First-principles data

Formula	Space group	measured	Method	Cell volume per atom [Å³ per atom]
CsNO<sub>2</sub>	P3<sub>1</sub>21, trigonal	-	r2SCAN	24
CaYGaGeO6	Pm	-	r2SCAN+rVV10	11
Zr<sub>4</sub>PdCuGe<sub>4</sub>P<sub>2</sub>S<sub>2</sub>	P-4m2, tetragonal	-	r2SCAN	17
tungsten osmium silicide W<sub>5</sub>OsSi<sub>2</sub>	P4mm, tetragonal	-	LDA	14
MnSO<sub>4</sub>	Cmcm, orthorhombic	volume 12.09 Å³/atom (diffraction)	r2SCAN+U	12
Cu<sub>2</sub>NS<sub>4</sub>	C2/m, monoclinic	-	r2SCAN+rVV10	17
HoY3Ti4O14	C2/c	-	r2SCAN	12
LiCu5Mg3Zn4Al4Se16	P1	-	r2SCAN	22